Computed values

ordered Ta₀.₇₅Nb₀.₂₅C (space group R-3m) by DFT-LDA => a-axis lattice constant 3.129 Å, c-axis length 30.68 Å, calculated density 13.10 g cm⁻³, mean NN distance 2.209 Å, shortest Ta–neighbor distance in the first coordination shell 2.203 Å, distance from tantalum to the furthest atom in its first coordination sphere 2.215 Å
Cr₂OSe (space group P-4m2), FM by DFT-LDA => spin polarization near EF 30.16 %, maximum local spin moment 2.138 μB
ordered GaSe₀.₂₅S₀.₇₅ (space group P3m1) by r2SCAN meta-GGA => average electron effective mass 0.54 m_0
In8WSSe6 (space group P3m1), +2.25% shear strain between [1-100] and [11-20] by rVV10 => computed band gap Eg 0.00 eV
AlCu (space group P4/nmm) by PET-OMat-S (machine-learned potential) => E_f -0.15 eV per atom [experiment: AlCu (η2, C2/m): formation enthalpy = -39.9 kJ/mol]
zinc telluride by DFT (PBE) (remark: doubtful) => mean high-frequency relative permittivity 9.071 [experiment: electronic permittivity = 7.28]
MgCd2S2Se (space group P3m1), on the lattice of MgZn2S2Se by DFT (PBE) => computed band gap Eg 1.46 eV
RuPtIr₄Si₆ (space group I-42m) by DFT (PBE) (remark: doubtful: it includes the strain energy of another functional's geometry) => E_f -0.29 eV per atom
BeZnS₂ (space group P-6m2) by DFT-LDA => computed band gap Eg 1.80 eV
L10 AuCu by DFT (PBE) => computed band gap Eg 0.00 eV
NiAs-type PtSn (space group P6₃/mmc), -2% axial strain in the [11-20] direction by DFT (PBEsol) => DOS within ~0.2 eV of EF 0.365 states/eV per atom, Fermi-surface average of vF 9.715 10⁵ m/s, E_strain 1.979 meV/atom, applied uniaxial stress (σ > 0 for tension) -1.623 GPa
zirconium disulfide, two-dimensional crystal, ε_biax = -2% in plane by DFT (PBE) => frequency of the lowest Γ-point optical mode (negative values denote imaginary frequencies) 149.2 cm-1